Crystal	Space group	Case	Method	Remark	Result	lab value
GeGa2Te4	R-3m	+0.8% biaxial strain in the (0001) plane	rev-vdW-DF2	-	lattice constant a 4.125 Å; lattice constant c 39.02 Å; density 6.261 g/cm³; mean distance to the nearest neighbour 2.824 Å; shortest distance from Ge to its first shell of neighbours 2.922 Å; longest distance from Ge to its first shell of neighbours 2.922 Å	-
BiInGa2O6	P-3m1	-	WC	-	mean electron mass 0.24 electron masses	-
ordered NiGe0.5Si0.5	Pmn21, no. 31	uniaxial strain ∥ [001]: -0.75%	DFT-PBEsol	-	longest distance from Ni to its first shell of neighbours 2.827 Å; mean transverse strain 0.246 %	-
Tl3CeF6	Fm-3m, no. 225	at 0.5 gigapascals	DFT-PBEsol	-	lattice constant a 9.610 Å; density 6.491 g/cm³; mean distance to the nearest neighbour 2.493 Å; shortest distance from Ce to its first shell of neighbours 2.219 Å; longest distance from Ce to its first shell of neighbours 2.219 Å; change in volume -1.533 %	-
MnPbSnO5	C2/m, no. 12	-	PBE+U	-	largest spin moment on one atom 3.070 μB	-
R8 germanium	-	-	GFN1-xTB (tight binding)	without LO-TO splitting	top optical phonon 219 cm⁻¹	Ge (Fd-3m): highest zone-centre phonon 301 cm⁻¹ (Raman spectroscopy)
ZrV3Si8	Cm	-	DFT-PBEsol	-	volume 13.6 Å³ per atom	-
InAlSe3	R-3c, no. 167	-	MACE-MPA-0 (machine-learned potential)	-	lowest optical phonon at the zone centre (negative if imaginary) -75.03 cm⁻¹	-
LiAgB2Si2	P-3m1, no. 164	at 6 gigapascals	WC	-	volume 12.4 Å³ per atom	-
Pd	Fm-3m	-	DFT-r2SCAN	-	volume 15.0 Å³ per atom	volume 14.71 Å³/atom (diffraction)
epsilon-gallium selenide	-	-	PET-MAD-S 1.6+D3(BJ) (machine-learned potential)	-	shear modulus (Hill average) 19.49 GPa; Young's modulus (Hill average) 48.71 GPa; elastic constant C11 100.1 GPa; elastic constant C12 27.00 GPa; elastic constant C13 10.36 GPa; elastic constant C33 36.68 GPa	C11 103 GPa (295 K, ultrasound), C12 27.5 GPa (ε, single crystal, Brillouin scattering), C13 12.6 GPa (Brillouin scattering), C33 35.7 GPa (ε, single crystal, Brillouin scattering)
Pb2CdAs2	Cmc21	+1.5% shear strain between [100] and [001]	rev-vdW-DF2	-	hole mass (harmonic mean over directions) 0.210 m_e	-